monoclinic Cd1 Hg2 Se6 Zn3(010) surface (Cm, no. 8), thickness t = 19.0 Å | GGA-PBE | EA 4.8 eV
zinc-blende GaSb (F-43m), (110) surface, 17.3 Å film | PBE+D3(BJ) | EA 4.0 eV; vs expt.: electron affinity = 4.06 eV (single crystal, (110) face, photoelectric threshold minus gap)
orthorhombic GeS (Pnma, no. 62), two-dimensional (2D) nanosheet, layer count 2 | rev-vdW-DF2 | EA 3.7 eV; vs expt.: GeS (Pnma): electron affinity = 4.11 eV (photoemission ionisation energy minus band gap)
corundum-type Ga2O3(0001) surface, thickness t = 6.7 Å | HSE06@PBE | EA 3.6 eV; vs expt.: Ga2O3 (C2/m): electron affinity = 4 eV
tetragonal As1 Be1 Li1(100) surface (P4/nmm, no. 129), thickness t = 9.4 Å | HSE06@PBE | EA 2.8 eV
As1 N4 Sb3, two-dimensional (2D) nanosheet | SCAN (remark: doubtful) | EA 3.1 eV
Hf4PtS8Se2 (Cm), sheet, 1 layer | GGA-PBE | EA 5.1 eV
Al2O3 (R-3), (11-20) surface, 9.6 Å film | HSE06@PBE | EA 3.2 eV; vs expt.: Al2O3 (amorphous): electron affinity = 3 eV
α-quartz SiO2(0001) surface (P3221, no. 154), thickness t = 5.5 Å | PBE0@PBE | EA 3.8 eV; vs expt.: SiO2 (phase not stated): electron affinity = 0.9 eV
monoclinic Br4 Mg1 Zn1 (P2/m, no. 10), two-dimensional (2D) nanosheet, layer count 2 | HSE06+D3(BJ) | EA 3.2 eV
rhombohedral Cd1 Hg1 S1 Te1(11-20) surface (R3m, no. 160), thickness t = 8.7 Å | r²SCAN | EA 4.4 eV
monoclinic Bi1 Sb1 Te3 (P2/m, no. 10), two-dimensional (2D) nanosheet, layer count 2 | LDA | EA 4.6 eV
alpha-CdSO4(100) surface, thickness t = 9.9 Å | PBE+D3 | EA 4.8 eV
monoclinic Mo1 Se1 Te1 (C2/m, no. 12), two-dimensional (2D) nanosheet, layer count 2 | LDA | EA 4.0 eV
cubic Ga1 Mo4 S8(001) surface (F-43m, no. 216), thickness t = 4.8 Å | r2SCAN+D3(BJ)-ATM (remark: doubtful) | EA 4.8 eV
Ga3Al2As2Sb3 (R3m), (11-20) surface, 8.5 Å film | LDA | EA 4.1 eV
monoclinic Cl1 Cu2 N1(100) surface (C2, no. 5), thickness t = 9.5 Å | revPBE | EA 5.5 eV
tetragonal ZnF2(001) surface, thickness t = 7.8 Å | LDA | EA 3.6 eV
tetragonal Cl1 Cs1 F1 Rb1(110) surface (P4mm, no. 99), thickness t = 12.6 Å | BLYP | EA 1.0 eV
HgZnSeTe (R3m), (11-20) surface, 8.6 Å film | GGA-PBEsol | EA 4.4 eV
Cu2O (Pn-3m), (111) surface, 10.0 Å film | LDA | EA 4.8 eV; vs expt.: Cu2O (cuprite, Pn-3m): electron affinity = 3.2 eV
orthorhombic S2 Se1 Zn3(100) surface (Imm2, no. 44), thickness t = 5.8 Å | GGA-PBEsol | EA 3.7 eV
monoclinic Hf1 O4 Ti1(010) surface (Pc, no. 7), thickness t = 4.7 Å | HSE | EA 3.4 eV
tetragonal CsReO4(001) surface (I41/amd, no. 141), thickness t = 7.3 Å | HSE06@PBE | EA 2.4 eV